Calculated properties

formula	space group	system	method	result	measured
Na3Sb	P63/mmc	on the lattice of Na3As	DFT-PBEsol	softest optical mode frequency at q = 0 (negative if unstable) 47.58 1/cm	-
WAl$_2$	Fm$\bar{3}$m	-	revPBE	DOS near E$_F$ (about ±0.2 eV) 1.176 states/eV per atom; mean Fermi velocity ⟨v$_F$⟩ 3.680 10⁵ m/s	-
AgIn	P$\bar{6}$m2	-	LDA (VWN)	computed energy gap 0.00 eV	-
MgBi$_2$SnO$_6$	Cm	-	hybrid DFT (HSE06)	computed energy gap 4.11 eV	-
BaSrMn$_2$O$_5$	Pmc2$_1$	FM	revPBE	maximum atom-resolved spin moment 3.514 μB	-
tellurium	Cmmm	-	PBE+D3(BJ)	mean atomic volume 31.2 Å³ per atom	Te (P3221): volume = 33.77 Å³/atom (diffraction)
Ag3AuCu2Sn2	Amm2	at 15 GPa	DFT-PBEsol	maximum first-shell Ag–neighbour separation r$_{max}$ 2.876 Å; volume change -9.762 %	-
cubic rubidium sulfide	-	-3% (001) biaxial strain	DFT-PBE	D$_{calc}$ 2.957 g/cm3; ⟨d$_{NN}$⟩ 3.335 Å; minimum distance from Rb to its nearest neighbors 3.335 Å; maximum first-shell Rb–neighbour separation r$_{max}$ 3.335 Å; out-of-plane strain ε$_⊥$ for the (001) orientation 2.041 %	unstrained Rb2S (Fm-3m): density = 2912 kg/m³ (298 K)
ScPb$_2$BiO$_6$	Fm$\bar{3}$m	-	DFT-PBE	softest optical mode frequency at q = 0 (negative if unstable) -174.8 1/cm	-
Si2P2O	Cmc21	-1% biaxial strain in the (001) plane	TPSS	hole effective mass (harmonic mean over directions) 0.781 m_e	-
Sc$_2$PCl	Fmmm	-	DFT (LDA)	ΔE$_f$ -1.41 eV atom⁻¹	-
titanium orthosilicate	Cmmm	ε_[001] = +1.5%, uniaxial	DFT-PBEsol	mean atomic volume 9.2 Å³ per atom	-